DFT results

Compound, Symmetry, Case, Functional, Volume [Å³/atom], lab value
trirutile-type F6Li2Ti, -, -, HSE06 hybrid DFT, 10.8, volume = 10.64 Å³/atom (diffraction)
tetragonal CoNb2O6, P42/mnm, -, HSE06 hybrid DFT, 11.4, CoNb2O6 (Pbcn): volume = 11.32 Å³/atom (diffraction)
1T-Se2Ta, -, -, vdW-DF-cx, 21.2, Se2Ta (P63/mmc): volume = 21.67 Å³/atom (diffraction)
monoclinic BS3Tl3, P21/m, -, r2SCAN+rVV10, 24.7, volume = 24.98 Å³/atom (diffraction)
orthorhombic MgO3PbSn, Pnma, spin polarisation off, r2SCAN meta-GGA, 17.6, -
tetragonal Ta3Te2, I4/mmm, -, vdW-DF3-opt2, 22.2, -
Co2Si-type GeNi2, -, -, DFT-LDA, 11.1, -
cubic AgNb26, Im-3m, spin polarisation off, r2SCAN meta-GGA, 18.0, -
OsSb, P63/mmc, -, r2SCAN meta-GGA, 19.8, -
monoclinic C8IrNb15, Cm, -, r2SCAN meta-GGA, 13.9, -
InGa2AlO6, Pna21, -, r2SCAN meta-GGA, 10.8, -
monoclinic Al10O19Si2, Pm, -, r2SCAN meta-GGA, 11.2, -